| Crystal | Space group | System | experiment | Method | Remark | Result |
|---|---|---|---|---|---|---|
| ordered CdTe0.5Se0.5 | No. 115 | arsenic substituting for selenium | - | the study of a defect (r2SCAN+rVV10, along one configuration coordinate) | - | FWHM of the defect emission band at 300 K 0.27 eV; Huang-Rhys factor of the defect 15.9 |
| Y3AlO6 | No. 36 | - | - | hybrid DFT (HSE06) | - | calculated direct band gap 6.24 eV; calculated fundamental gap including spin–orbit effects 6.10 eV |
| Sc4InN3 | P63/mmc | - | - | DFT (r2SCAN) | - | crystal density 4.93 g cm⁻³; signed distance to the hull of all other phases (positive above) -1 meV atom⁻¹; E_coh per atom 5.89 eV atom⁻¹; density of states at the Fermi energy 0.24 per eV per atom |
| Sr3Sn2Se7 | No. 14 | - | - | hybrid DFT (HSE06) | - | calculated VBM–CBM gap 2.33 eV |
| Cu3Ir3S8 | No. 166 | - | - | DFT (r2SCAN) | - | volume 17.0 Å³ per atom |
| LiY3Al2 | No. 164 | - | - | DFT (r2SCAN) | - | volume 24.1 Å³ per atom |
| Sr16Nb7SbO24N8 | No. 38 | - | - | DFT (r2SCAN) | - | volume 14.8 Å³ per atom |
| β-Bi2Ti4O11 | - | - | - | a search for surface states (r2SCAN) | - | calculated intrusion of empty surface bands into the bulk gap 0.00 eV; calculated in-gap extent of occupied surface states above the bulk VBM 0.00 eV; calculated energy range of the band gap covered by surface states 0.00 eV |
| Nb3Ru5B2 | No. 127 | (100)-oriented surface | - | DFT (r2SCAN) | - | F adsorption energy (r2SCAN) -2.198 eV |
| MnIr2 | No. 139 | - | - | DFT (r2SCAN) | - | average surface energy γ_avg of the Wulff particle 2.387 J/m^2; Wulff shape flatness 1.03; Wulff shape elongation 1; equilibrium morphology sphericity 0.92; energy of formation of a 5 nm nanocrystal -0.008 eV atom⁻¹ |
| ZrAs2 | No. 62 | - | - | DFT (r2SCAN) | - | formation enthalpy -0.96 eV atom⁻¹ |
| Cu2ZnGeSeS3 | No. 8 | (021)-oriented surface | - | r2SCAN+rVV10 | may be polar | surface energy per unit area 0.70 J/m^2 |
| SrPtCd2 | Cmcm | - | - | r2SCAN+rVV10 | - | volume 23.5 Å³ per atom |
| CaV2O6 | No. 12 | ion: H, by: interstitial, directions: 1 | - | a search for hops corrected in HSE06 (with a learned potential, which alone relaxed some or all structures) | - | lowest barrier to long-range interstitial H migration with the HSE06 hybrid functional 0.454 eV |
| TaPd | No. 129 | - | - | DFT (PBEsol) | - | volume 16.1 Å³ per atom |
| ordered HgSn0.5Si0.5P2 | No. 82 | mercury interstitial | - | DFT (r2SCAN) | - | volume occupied by a single inserted Hg atom 33.8 Å³; ΔM_tot of the cell on adding one Hg atom 0.00 Bohr magnetons |
| CaMgPd | No. 62 | - | - | r2SCAN+rVV10 | - | crystal density 4.28 g cm⁻³; signed distance to the hull of all other phases (positive above) -22 meV atom⁻¹; E_coh per atom 3.40 eV atom⁻¹; density of states at the Fermi energy 0.40 per eV per atom |
| Ti6InBi | No. 200 | - | - | DFT (r2SCAN) | - | modulus of elasticity in shear 61 GPa; Young's modulus 154 GPa |
| A15 V3Ge | No. 223 | - | band gap = 0 eV (a metal, no gap) | DFT (PBEsol) | - | calculated VBM–CBM gap 0.00 eV |
| ordered MgTe0.75Se0.25 | No. 115 | (114)-oriented surface | - | r2SCAN+rVV10 | - | ionisation energy 6.13 eV |
| Nb3Au2 | No. 139 | - | - | DFT (r2SCAN) | - | B0 187 GPa |
| Mg2Ni3P | No. 166 | (02-21)-oriented surface, without spin polarization | - | r2SCAN+rVV10 | - | WF 4.35 eV |
| LaFe2Ge2 | No. 139 | (001)-oriented surface | - | DFT (r2SCAN) | - | surface energy per unit area 1.33 J/m^2 |
| La5Ni2Cu5 | No. 12 | - | - | DFT (r2SCAN) | - | crystal density 7.00 g cm⁻³; signed distance to the hull of all other phases (positive above) 46 meV atom⁻¹; E_coh per atom 4.20 eV atom⁻¹; density of states at the Fermi energy 0.76 per eV per atom |